DFT results

According to r²SCAN, tetragonal YCuPH (P4/nmm, tetragonal) has a V/N of 13.8 Å³ per atom.
According to r²SCAN, orthorhombic Ba4Au3Ga (Pmm2, orthorhombic) has a V/N of 34.2 Å³ per atom.
According to r2SCAN+U, monoclinic NaVO(PO4) has a V/N of 11.0 Å³ per atom. In the lab, it shows a volume of 11.10 Å³/atom (293 K, diffraction).
At the r²SCAN level, monoclinic Li3Cd2PtO6 (C2/m, monoclinic) shows a V/N of 10.9 Å³ per atom.
At the r²SCAN level, tetragonal Y5Zr4Co4 (I4/m, tetragonal) shows a V/N of 22.4 Å³ per atom.
According to r²SCAN, hexagonal Sc2Co3Si (P63/mmc, hexagonal) has a V/N of 13.8 Å³ per atom. Experimentally, Sc2Co3Si (P63/mmc) has a volume of 13.96 Å³/atom (diffraction).
According to r²SCAN, tetragonal Fe5NiIr4 (P4/mmm, tetragonal) has a V/N of 13.0 Å³ per atom.
At the r²SCAN level, hexagonal LaPdPt3B (P6/mmm, hexagonal) shows a V/N of 16.7 Å³ per atom.
According to r²SCAN, trigonal Sc3Mg2Pd4 (P-3m1, trigonal) has a V/N of 17.7 Å³ per atom.
According to r²SCAN, orthorhombic BaMgAg2Au (Imm2, orthorhombic) has a V/N of 24.9 Å³ per atom.
At the r2SCAN+rVV10 level, triclinic K2ScP2S7 (P-1, triclinic) shows a V/N of 24.6 Å³ per atom.
According to r2SCAN+rVV10, triclinic ordered AuBr1.5Cl0.5 (P-1, triclinic) has a V/N of 27.3 Å³ per atom.